barium disulfide in I4/mcm, +0.5% biaxial strain in the (001) plane | r2SCAN | cell parameter a: 6.395 Å | unit-cell parameter c: 8.180 Å | volumetric mass density: 4.000 g/cm3 | mean nearest-neighbor separation: 2.497 Å | shortest S nearest-neighbour distance: 2.107 Å | longest center-to-vertex distance in the S coordination polyhedron: 2.107 Å; vs expt.: unstrained BaS2 (YbS2 type, C2/c): density 3.84 g/cm³ (single crystal, X-ray density, X-ray diffraction)
K2NiF4-type calcium orthosilicate | HSE06 | cell parameter a: 3.569 Å | unit-cell parameter c: 11.65 Å | volumetric mass density: 3.855 g/cm3 | mean nearest-neighbor separation: 1.943 Å | shortest O nearest-neighbour distance: 1.784 Å | longest center-to-vertex distance in the O coordination polyhedron: 1.803 Å; vs expt.: a = 3.564, c = 11.66 Å (α_HP); Ca2SiO4 (larnite (β), P21/c): density 3.29 g/cm³
Au3Pt in P-6m2 | r2SCAN | cell parameter a: 2.847 Å | unit-cell parameter c: 9.649 Å | volumetric mass density: 19.28 g/cm3 | mean nearest-neighbor separation: 2.847 Å
TiSi2-type titanium digermanide, +1% biaxial strain in the (100) plane | r2SCAN | cell parameter a: 5.022 Å | b-axis lattice constant: 8.711 Å | unit-cell parameter c: 8.819 Å | volumetric mass density: 6.650 g/cm3 | mean nearest-neighbor separation: 2.635 Å | shortest Ti nearest-neighbour distance: 2.635 Å; vs expt.: TiGe2 (Fddd): a = 8.611, b = 5.031, c = 8.789 Å (powder XRD, on the paper's own axes); unstrained TiGe2 (TiSi2 type, Fddd): density 6.69 g/cm³ (X-ray)
NiAg7 in Fm-3m | r2SCAN | cell parameter a: 8.066 Å | volumetric mass density: 10.30 g/cm3 | mean nearest-neighbor separation: 2.852 Å
PtRhIrTi in Pmmm, -3% uniaxial strain along [100] | r2SCAN | cell parameter a: 3.695 Å | b-axis lattice constant: 3.905 Å | unit-cell parameter c: 3.940 Å | volumetric mass density: 15.72 g/cm3 | mean nearest-neighbor separation: 2.688 Å | shortest Pt nearest-neighbour distance: 2.688 Å
AgAuBa2As2 in Amm2 | r2SCAN | cell parameter a: 9.071 Å | b-axis lattice constant: 4.600 Å | unit-cell parameter c: 7.962 Å | volumetric mass density: 7.290 g/cm3 | mean nearest-neighbor separation: 2.931 Å | mean interatomic distance between silver and its 3 nearest neighbouring atoms: 2.655 Å
half-Heusler IrTiAs | r2SCAN | cell parameter a: 5.905 Å | volumetric mass density: 10.16 g/cm3 | mean nearest-neighbor separation: 2.557 Å | shortest As nearest-neighbour distance: 2.557 Å | longest center-to-vertex distance in the As coordination polyhedron: 2.557 Å
AuRbO2 in Cmcm | r2SCAN | cell parameter a: 4.673 Å | b-axis lattice constant: 12.28 Å | unit-cell parameter c: 6.034 Å | volumetric mass density: 6.033 g/cm3 | mean nearest-neighbor separation: 2.209 Å | mean interatomic distance between rubidium and its 6 nearest neighbouring atoms: 2.930 Å; vs expt.: a = 4.56, b = 12.3, c = 5.96 Å (diffraction, on the paper's own axes), density 6.2 g/cm³ (KCuO2 type, X-ray diffraction)
perovskite lanthanum lutetium oxide, +1% uniaxial strain along [100] | r2SCAN | cell parameter a: 6.069 Å | b-axis lattice constant: 8.347 Å | unit-cell parameter c: 5.799 Å | volumetric mass density: 8.182 g/cm3 | mean nearest-neighbor separation: 2.240 Å | shortest O nearest-neighbour distance: 2.203 Å
GaAgMgSe3 in Cm | HSE06 | cell parameter a: 4.087 Å | b-axis lattice constant: 6.049 Å | unit-cell parameter c: 7.203 Å | volumetric mass density: 4.738 g/cm3 | mean nearest-neighbor separation: 2.470 Å | mean interatomic distance between selenium and its 4 nearest neighbouring atoms: 2.558 Å
RuNiSrGe2 in I-4m2, -1.5% biaxial strain in the (001) plane | r2SCAN | cell parameter a: 4.016 Å | unit-cell parameter c: 11.41 Å | volumetric mass density: 7.086 g/cm3 | mean nearest-neighbor separation: 2.558 Å | shortest Ru nearest-neighbour distance: 2.387 Å | longest center-to-vertex distance in the Ru coordination polyhedron: 2.387 Å
ordered Ge0.2Si0.8 in C2/m | r2SCAN | cell parameter a: 12.86 Å | b-axis lattice constant: 3.879 Å | unit-cell parameter c: 9.497 Å | volumetric mass density: 2.981 g/cm3 | mean nearest-neighbor separation: 2.362 Å | β (conventional cell): 119.5 °
Ni5SiAs in P4/mmm, +0.5% uniaxial strain along [001] | r2SCAN | cell parameter a: 3.575 Å | unit-cell parameter c: 6.341 Å | volumetric mass density: 8.123 g/cm3 | mean nearest-neighbor separation: 2.371 Å | shortest Ni nearest-neighbour distance: 2.346 Å | longest center-to-vertex distance in the Ni coordination polyhedron: 2.528 Å
Sn2Ge3S2Te3 in Cm, +0.5% uniaxial strain along [100] | HSE06 | cell parameter a: 7.745 Å | b-axis lattice constant: 4.142 Å | unit-cell parameter c: 16.91 Å | volumetric mass density: 5.553 g/cm3 | mean nearest-neighbor separation: 2.672 Å | shortest Ge nearest-neighbour distance: 2.444 Å
GaSc2N3 in I4/mmm, +2% biaxial strain in the (001) plane | HSE06 | cell parameter a: 3.202 Å | unit-cell parameter c: 12.96 Å | volumetric mass density: 5.037 g/cm3 | mean nearest-neighbor separation: 2.105 Å | shortest Sc nearest-neighbour distance: 2.107 Å | longest center-to-vertex distance in the Sc coordination polyhedron: 2.272 Å
aluminium thiophosphate in I-4 | r2SCAN | cell parameter a: 5.591 Å | unit-cell parameter c: 8.707 Å | volumetric mass density: 2.272 g/cm3 | mean nearest-neighbor separation: 2.085 Å | shortest P nearest-neighbour distance: 2.048 Å | longest center-to-vertex distance in the P coordination polyhedron: 2.048 Å
NbRh in P2/m | r2SCAN | cell parameter a: 4.867 Å | b-axis lattice constant: 2.839 Å | unit-cell parameter c: 7.034 Å | volumetric mass density: 10.37 g/cm3 | mean nearest-neighbor separation: 2.739 Å | mean interatomic distance between rhodium and its 12 nearest neighbouring atoms: 2.809 Å
In3AuCo in P3m1, at 6 GPa | r2SCAN | cell parameter a: 4.432 Å | unit-cell parameter c: 5.455 Å | volumetric mass density: 10.74 g/cm3 | mean nearest-neighbor separation: 2.656 Å | shortest In nearest-neighbour distance: 2.600 Å | longest center-to-vertex distance in the In coordination polyhedron: 3.001 Å
LaFAt2 in R3m | r²SCAN+D3(BJ) | cell parameter a: 4.318 Å | unit-cell parameter c: 24.54 Å | volumetric mass density: 7.265 g/cm3 | mean nearest-neighbor separation: 2.954 Å | mean interatomic distance between lanthanum and its 3 nearest neighbouring atoms: 2.493 Å
HfNb4 in C2/m | PBEsol | cell parameter a: 13.78 Å | b-axis lattice constant: 4.604 Å | unit-cell parameter c: 2.898 Å | volumetric mass density: 10.04 g/cm3 | mean nearest-neighbor separation: 2.820 Å | β (conventional cell): 98.07 °
CuCdGaS3 in Cm, +1.5% biaxial strain in the (001) plane | r2SCAN | cell parameter a: 13.05 Å | b-axis lattice constant: 3.906 Å | unit-cell parameter c: 5.457 Å | volumetric mass density: 4.520 g/cm3 | mean nearest-neighbor separation: 2.323 Å | shortest Ga nearest-neighbour distance: 2.249 Å
Sn2ZnHgSb4 in I-4 | r2SCAN | cell parameter a: 6.428 Å | unit-cell parameter c: 12.86 Å | volumetric mass density: 6.191 g/cm3 | mean nearest-neighbor separation: 2.722 Å | shortest Hg nearest-neighbour distance: 2.802 Å | longest center-to-vertex distance in the Hg coordination polyhedron: 2.802 Å
chalcopyrite zinc silicon diarsenide in I-42d, at 2 GPa | r2SCAN | cell parameter a: 5.560 Å | unit-cell parameter c: 10.84 Å | volumetric mass density: 4.823 g/cm3 | mean nearest-neighbor separation: 2.368 Å; vs expt.: ZnSiAs2 (chalcopyrite, I-42d) at ambient pressure: a = 5.611 Å (298 K), density 4.7 g/cm³